Simulation summary

Ca3Pt7Cu2 in C2/m / r²SCAN / lattice constant a 9.324 Å / unit-cell parameter b 5.383 Å / lattice parameter c 9.052 Å
Hg2Zn2S3Se in Cm / HSE / lattice constant a 15.01 Å / unit-cell parameter b 4.045 Å / lattice parameter c 7.036 Å
In5N2As3 in Imm2, #44 / r²SCAN / lattice constant a 3.974 Å / unit-cell parameter b 20.43 Å / lattice parameter c 5.517 Å
Ca2HfPt7P3 in F222, #22 / r²SCAN / lattice constant a 5.726 Å / unit-cell parameter b 5.729 Å / lattice parameter c 27.25 Å
Ba2SbSnP in P21/m / HSE / lattice constant a 7.655 Å / unit-cell parameter b 4.585 Å / lattice parameter c 11.46 Å / volumetric mass density 4.795 g/cm³ / mean nearest-neighbour distance 2.855 Å / angle between the a and c axes of the conventional cell 109.9 degrees
ZnIn5Ga4 in C2/m / r²SCAN / lattice constant a 17.60 Å / unit-cell parameter b 3.313 Å / lattice parameter c 7.813 Å / volumetric mass density 6.856 g/cm³ / mean nearest-neighbour distance 2.850 Å / angle between the a and c axes of the conventional cell 102.4 degrees
TaCoGe in F-43m, Ni substituting for Co, 1 in 8 / r²SCAN / lattice constant a 5.668 Å / mean distance between the dopant and its 8 nearest neighbours 2.472 Å / atomic volume change ΔΩ/Ω0 0.264 %
Li3SrNb4O12 in Im-3, #204, N_{O} defect, 1 out of 24 / r²SCAN / lattice constant a 7.650 Å / mean distance between the dopant and its 3 nearest neighbours 2.009 Å / atomic volume change ΔΩ/Ω0 0.082 %
Ag3NbS4 in P-43m, #215 / HSE / lattice constant a 6.122 Å
β-GaSe in P63/mmc, Bi substituting for Se, 1 in 16 / r2SCAN+D3(BJ) / lattice constant a 3.771 Å / lattice parameter c 16.24 Å / mean distance between the dopant and its 3 nearest neighbours 2.702 Å / atomic volume change ΔΩ/Ω0 1.655 %
LaPtGe3 in I4mm, #107, Nd_{La} defect, 1 out of 5 / GGA-PBEsol / lattice constant a 4.483 Å / lattice parameter c 9.851 Å / mean distance between the dopant and its 17 nearest neighbours 3.367 Å / atomic volume change ΔΩ/Ω0 -0.332 %
Ta7VC8 in P-1, Si substituting for C (site 4 of 4), 1 in 16 / r²SCAN / lattice constant a 3.169 Å / unit-cell parameter b 5.481 Å / lattice parameter c 10.48 Å / mean distance between the dopant and its 6 nearest neighbours 2.426 Å / atomic volume change ΔΩ/Ω0 2.893 %
Cs3ReO5 in Cmcm, #63 / HSE / lattice constant a 9.763 Å / unit-cell parameter b 8.977 Å / lattice parameter c 9.115 Å
YbNi2Sn in Pm-3m, #221 / r²SCAN (remark: doubtful) / lattice constant a 6.460 Å
MgIn2GeN4 in I-42m, #121, Cu_{Mg} defect, 1 out of 5 / r²SCAN / lattice constant a 4.843 Å / lattice parameter c 9.228 Å / mean distance between the dopant and its 4 nearest neighbours 2.078 Å / atomic volume change ΔΩ/Ω0 -0.532 %
K2PbO3 in Cmc21, #36 / HSE / lattice constant a 10.68 Å / unit-cell parameter b 7.023 Å / lattice parameter c 5.984 Å [observed: a = 10.64, b = 7.09, c = 5.98 Å (on the paper's own axes)]